First-principles data

| Crystal | Space group | System | Method | Remark | Result | measured |
|---|---|---|---|---|---|---|
| BiAuS2 | C2/m | - | rev-vdW-DF2 | - | cell volume per atom 25.1 A^3/atom | - |
| Pt3Be2Te2 | R-3m | - | rev-vdW-DF2 | - | E_f -0.43 eV/atom | - |
| tetragonal CdTe | I4/m, #87 | - | DFT (PBE) | - | cell volume per atom 43.1 A^3/atom | CdTe (F-43m): volume 34.01 Å³/atom (diffraction) |
| hexagonal NaBaP | P-62m, #189 | - | r2SCAN meta-GGA | - | high-frequency dielectric constant ε_∞ (r2SCAN) 7.29 | - |
| monoclinic Na2TcO3 | C2/m, #12 | - | r2SCAN meta-GGA | - | net magnetization 0.00 μB/atom | - |
| tetragonal SrIn2Se4 | I422, #97 | - | HSE06 hybrid DFT | - | calculated smallest direct gap 2.69 eV | - |
| orthorhombic SrCaMnTiO6 | Pma2, #28 | - | r2SCAN+U | - | calculated band gap 1.03 eV | - |
| orthorhombic Gd4Mg2Ni2Ag | Cmmm, #65 | - | r2SCAN meta-GGA | - | net magnetization 3.41 μB/atom | - |
| NaTi2VO6 | C2/m | - | r2SCAN+U | - | cell volume per atom 11.4 A^3/atom | - |
| hexagonal LiBC | P-6m2, #187 | - | r2SCAN meta-GGA | - | signed distance to the hull of all other phases (positive above) 18 meV atom⁻¹; N(E_F) 0.038 per eV per atom | - |
| cubic Ni3GeH | Pm-3m, #221 | - | r2SCAN meta-GGA | the magnetic order is undecided | maximum local moment m_max 0.06 Bohr magnetons; J_s 0.04 T; magnitude of the spin polarisation of the Fermi-level density of states 5 %; energetic preference for ferromagnetism over the lowest-lying alternative ordering 0.0 meV per magnetic atom | - |
| Nb3Mn2FeB4 | Pmmn | - | r2SCAN meta-GGA | - | net magnetization 0.00 μB/atom | - |
| orthorhombic Ag2HgP2 | Cmcm, #63 | - | r2SCAN+rVV10 | - | signed distance to the hull of all other phases (positive above) 27 meV atom⁻¹ | - |
| monoclinic NiMnO2(OH)2 | P21/c, #14 | - | r2SCAN+rVV10 | - | crystal density 5.00 g cm⁻³; signed distance to the hull of all other phases (positive above) 17 meV atom⁻¹; cohesive energy (E_coh) 4.56 eV/atom | - |
| MgAgAs-type YAuPb | - | - | r2SCAN meta-GGA | - | shear modulus G 39 GPa; E 101 GPa | - |
| CsIn4Br5 | I4/mmm | - | HSEsol | - | net magnetization 0.00 μB/atom | - |
| h-MnScO3 | - | - | r2SCAN+U | - | cell volume per atom 11.0 A^3/atom | - |
| hexagonal Lu2O3 | - | - | HSE06 hybrid DFT | - | cell volume per atom 12.8 A^3/atom | Lu2O3 (I213): volume 14.02 Å³/atom (diffraction) |
| orthorhombic Co2NCl | Pna21, #33 | - | r2SCAN+rVV10 | - | E_f -0.17 eV/atom | - |
| K2ZrGe2O7 | C2/c | - | r2SCAN meta-GGA | - | calculated band gap 4.82 eV | - |
| tetragonal CuAl3As2Se2 | P-4m2, #115 | - | r2SCAN meta-GGA | - | E_f -0.68 eV/atom | - |
| rhombohedral LiLa2AuO6 | R-3, #148 | - | r2SCAN meta-GGA | - | crystal density 7.78 g cm⁻³; signed distance to the hull of all other phases (positive above) 17 meV atom⁻¹; cohesive energy (E_coh) 5.28 eV/atom | - |
| Cs4TiTe4 | P-421c | - | DFT (PBE) | - | net magnetization 0.00 μB/atom | - |
| rhombohedral MnPd2F6 | R3, #146 | - | r2SCAN+U | - | maximum local moment m_max 4.21 Bohr magnetons; J_s 0.44 T; energetic preference for ferromagnetism over the lowest-lying alternative ordering 15 meV per magnetic atom | - |
| Ca3WO6 | R-3 | element: Ca | the filling of voids (a learned potential's choice of filling) | - | inserted Ca per f.u. 1 | - |
| Cs2PdSb2 | Cmcm | - | HSEsol | - | calculated smallest direct gap 1.50 eV; crystal density 5.36 g cm⁻³; signed distance to the hull of all other phases (positive above) -61 meV atom⁻¹ | - |
| monoclinic Li3AuO3 | C2/m, #12 | - | HSE06 hybrid DFT | - | E_f -1.26 eV/atom | - |
| tetragonal PbF2 | P42/mnm, #136 | - | r2SCAN+rVV10 | - | E_f -2.46 eV/atom | PbF2 (orthorhombic, Pnma): formation enthalpy -664 kJ/mol |
| CuPdO2 | Pmna | - | r2SCAN meta-GGA | - | bulk modulus B_0 174 GPa | - |
| orthorhombic Ru4OsIr3 | Cmmm, #65 | - | DFT (PBE) | - | cell volume per atom 14.1 A^3/atom | - |
| hexagonal Zr5Sb4 | P63/mcm, #193 | - | r2SCAN meta-GGA | - | crystal density 7.82 g cm⁻³; signed distance to the hull of all other phases (positive above) 23 meV atom⁻¹; cohesive energy (E_coh) 5.07 eV/atom; N(E_F) 0.70 per eV per atom | - |
| orthorhombic EuHF | Pnma, #62 | - | r2SCAN+U, with Eu²⁺ and U = 5 eV | - | lowest empty 4f level in r2SCAN+U 12.2 eV; energy position of the topmost occupied 4f state from r²SCAN+U 1.6 eV | - |